First-principles data

AsB2Nb4Sn(11-20) (space group P-6m2) (t_film = 5.0 Å) was studied in DFT-r2SCAN, where its E_surf equals 2.5 J/m^2.
Within DFT-r2SCAN, a B-for-Al substitution (BAl) in chalcopyrite AlCuSe2 (space group I-42d) (sublattice concentration 1/8) is found to have a substitution energy of 2.6 eV.
Within DFT-r2SCAN, Cr2Ir9Ni (space group P4/mmm) (remark: doubtful) is found to have a DOS within ~0.4 eV of EF of 0.818 states/eV per atom, a spin polarization ratio near the Fermi energy of 19.01 % and a highest spin moment of any atom of 2.348 Bohr magnetons.
An As-for-Se substitution (AsSe) in Cd2S2SeSn (space group P3m1) (sublattice concentration 1/4) was studied in r²SCAN+SOC (remark: doubtful: it includes the strain energy of another functional's geometry), where its substitution energy equals 1.1 eV.
A Be-for-Ge substitution (BeGe) in Ga2GeO5 (space group Pnnm) (sublattice concentration 1/4) was studied in DD-PBE0, where its calculated width of the largest electronic gap close to EF equals 2.072 eV, its calculated ε(lowest unoccupied) − ε(highest occupied) equals 2.008 eV, its total spin magnetic moment of the cell equals 2 Bohr magnetons and its highest spin moment of any atom equals 0.805 Bohr magnetons.
Within DFT-HSE06, CuPt2Zn(100) (space group I4/mmm) (t_film = 4.0 Å) is found to have a calculated band gap of 0.0 eV.
A neutral Ag-site vacancy (VAg) in AgLaMg2 (space group F-43m) (64-site supercell) was studied in DFT-r2SCAN, where its DOS within ~0.4 eV of EF equals 0.618 states/eV per atom.
The (010) surface of AgSbS2 (space group P2/c) (11.4 Å film) was studied in HSE12, where its E_vac − E_VBM equals 5.3 eV.
Within DFT-r2SCAN, a neutral C vacancy in NiC2O4 (space group P21/c) (28-atom cell) (remark: not the ground state) is found to have a maximum atomic displacement in the host lattice of 1.101 Å.
Within DFT (LDA), S substituting for As (site 2 of 5) in Ga3Al3PAs5 (space group P1) (1 in 10) (remark: doubtful: it includes the strain energy of another functional's geometry) is found to have a substitution energy of -0.2 eV.
Within DFT-PBEsol, AlAuHf (space group P-6m2) is found to have a stiffness matrix element C13 of 100.4 GPa, a stiffness matrix element C33 of 193.8 GPa, a stiffness matrix element C44 of 76.86 GPa, a Poisson's ratio (Hill) of 0.287, a longitudinal sound velocity vl (polycrystalline) of 4.409 km/s and a speed of sound (shear waves, polycrystal) of 2.409 km/s.
Y6As5Bi (space group C2/m) was studied in MACE-MPA-0 (machine-learned potential), where its isotropic shear modulus μ (Hill approximation) equals 45.50 GPa, its VRH-averaged elastic modulus E equals 112.4 GPa, its Poisson's ratio (Hill) equals 0.235, its longitudinal sound velocity vl (polycrystalline) equals 4.703 km/s, its speed of sound (shear waves, polycrystal) equals 2.766 km/s and its elastic-constant Debye temperature TD equals 308.1 K.
As2SSb4Te3 (space group Cm) was studied in rev-vdW-DF2, where its DOS within ~0.4 eV of EF equals 0.228 states/eV per atom and its alloy formation enthalpy from the C2/m parent compounds Sb2AsS2 and Sb2AsTe2 equals 13.82 meV/atom.
Within DFT (LDA), Co3FeMnNi2Pd (space group P-1) is found to have a DOS within ~0.4 eV of EF of 1.306 states/eV per atom, a spin polarization ratio near the Fermi energy of -7.85 % and a highest spin moment of any atom of 2.681 Bohr magnetons.
Within DFT-r2SCAN, Al3CrLa2(10-10) (space group P6_3/mmc) (t_film = 14.8 Å) is found to have a DOS within ~0.2 eV of EF of 0.559 states/eV per atom, a spin polarization ratio near the Fermi energy of 13.25 % and a highest spin moment of any atom of 3.733 Bohr magnetons.
hexagonal CdTe was studied in PET-OMat-S (machine-learned potential), where its volume per atom equals 36 Å^3/atom. Experiment gives CdTe (F-43m) a volume of 34.01 Å³/atom (diffraction).